First-principles data

| Compound | Symmetry | Case | Theory | Remark | V/N [A^3/atom] | lab value |
|---|---|---|---|---|---|---|
| Co2 Fe3 Ni1 | P4/mmm, #123 | ε_biax = +0.5% in the (100) plane | PBE | - | 11.6 | - |
| wurtzite ZnTe | - | ε_biax = +1.5% in the (0001) plane | bond-order (force field) | - | 27.9 | unstrained ZnTe (P63mc): volume 27.59 Å³/atom (diffraction) |
| Pb3 S2 Se1 | I4/mmm, #139 | - | PBE | - | 28.0 | - |
| BNO4 | I-4 | - | SevenNet-l3i5+D3(BJ) (machine-learned potential) | - | 7.8 | - |
| Ag7 In3 | P3m1, #156 | - | PBE | doubtful: the k-mesh, or the interpolation on it, may be too coarse | 20.3 | - |
| La2PbHfO6 | R-3 | - | PBE | - | 16.6 | - |
| Pb2 S1 Te1 | R-3m, #166 | - | PBEsol | - | 29.2 | - |
| Al1 C1 Si1 Ta1 | R3m, #160 | - | PBEsol | - | 13.0 | - |